Computed values

[SevenNet-l3i5 (machine-learned potential)] BaCr2As2 in I4/mmm (remark: doubtful: it relaxed to a cell whose proportions differ from the given one's by over 8%): volume = 22.3 Å³ per atom
[CHGNet 0.3.0 (machine-learned potential)] cubic lutetium dihydride, biaxially strained by +1% in the (111) plane: volume = 10.7 Å³ per atom; vs expt.: unstrained LuH2 (Fm-3m): volume = 10.62 Å³/atom (diffraction)
[rev-vdW-DF2] trigonal HfTe2 (hafnium ditelluride) in P-3m1, uniaxial strain ε = +2.4% along [0001]: density of states within about 0.2 eV of the Fermi level = 0.244 states/eV per atom, mean Fermi velocity = 4.361 10⁵ m/s, energy relative to the unstrained cell = 1.552 meV/atom, uniaxial stress, positive in tension = 0.645 GPa
[GW (G₀W₀@PBE)] cubic strontium zirconate in Pm-3m: computed band gap = 4.96 eV
[GFN1-xTB (tight binding)] orthorhombic B2NP in Pmm2, P = 1.5 GPa: electron effective mass = 0.57 electron masses
[MACE-MPA-0 (machine-learned potential)] tetragonal LaFeSi in P4/nmm (remark: without LO-TO splitting): highest zone-center phonon = 342 cm⁻¹
[rigid-ion Morse (force field)] ZrTiO4 in I-4m2, -2% biaxial strain in the (001) plane (remark: without LO-TO splitting): highest zone-center phonon = 1016 cm⁻¹; vs expt.: unstrained ZrTiO4 (alloy, Pbcn): highest zone-centre phonon = 799 cm⁻¹ (Raman spectroscopy)
[HSE06@PBE] InAlN2 in Cm: computed smallest direct gap = 2.278 eV; vs expt.: Al0.5In0.5N (alloy, wurtzite, P63mc): optical gap = 2.56 eV (film, sputtered on sapphire, degenerate n-type 10^20-10^21 cm-3, Burstein-Moss shifted)
[GGA-PBE] rhombohedral KNbS3 in R3m, uniaxial strain ε = -0.75% along [0001]: energy relative to the unstrained cell = 0.309 meV/atom, uniaxial stress, positive in tension = -0.400 GPa
[GW (G₀W₀@PBE)] ZnPtF6 in R-3, +1% uniaxial strain along [11-20]: computed band gap = 5.11 eV
[GGA-PBE] tetragonal Hf2ZrTiS8 in I-42m (remark: doubtful): electron effective mass = 0.48 electron masses
[GGA-PBE] hexagonal Cr3Co3Ir2 in P-6m2, (0001)-plane biaxial strain: +1.6%, cell clamped out of plane: density of states within about 0.2 eV of the Fermi level = 1.079 states/eV per atom
[PET-OMAD-S (machine-learned potential)] BaIn2 in P4/nmm, -3% uniaxial strain along [110]: energy relative to the unstrained cell = 4.181 meV/atom, uniaxial stress, positive in tension = -1.389 GPa
[PBE+U] triclinic RbKCo2O4 in P-1: magnetic moment = 0.00 μB per atom
[DFT-LDA] rhombohedral GaAlSe3 in R32: lowest optical phonon at the zone centre (negative if imaginary) = 72.21 cm⁻¹
[GGA-PBE] monoclinic Ga4P3As in Cm, +3% axial strain along [010] at fixed cross-section: hole mass (harmonic mean over directions) = 0.168 m_e, energy relative to the unstrained cell = 7.914 meV/atom, uniaxial stress, positive in tension = 3.984 GPa
[MACE-MPA-0+D3(BJ) (machine-learned potential)] Se in P3121, +1% uniaxial strain along [0001] (remark: doubtful: it relaxed to a cell whose proportions differ from the given one's by over 8%): energy relative to the unstrained cell = 0.267 meV/atom, uniaxial stress, positive in tension = 0.298 GPa
[r2SCAN meta-GGA] HfSTe, sheet: electron affinity = 5.23 eV
[MACE-MPA-0 (machine-learned potential)] trigonal Mn5Pd in P-3m1: elastic constant C44 = 16.06 GPa, Poisson's ratio (Hill average) = 0.333
[GGA-PBE] orthorhombic tridymite (silica) in C222_1: volume = 15.7 Å³ per atom; vs expt.: volume = 15.08 Å³/atom (diffraction)
[GGA-PBEsol] brannerite-type copper metavanadate in C2/m (remark: not the ground state): largest spin moment on one atom = 0.570 μB; vs expt.: CuV2O6 (triclinic, P-1): ordered moment = 0.7 μB (for Cu, 0 K, powder neutron diffraction with NMR extrapolation)
[LDA (VWN)] Ir2NiCu in P-6m2, on the lattice of Co2NiCu: density of states within about 0.2 eV of the Fermi level = 1.198 states/eV per atom, mean Fermi velocity = 2.775 10⁵ m/s
[r2SCAN meta-GGA] tetragonal LiLaTi2O6 in I-42m, P = 9 GPa (remark: doubtful): hole mass (harmonic mean over directions) = 2.677 m_e
[SevenNet-l3i5 (machine-learned potential)] rhombohedral Zn2Ge2C3 in R3m: formation energy = 0.68 eV per atom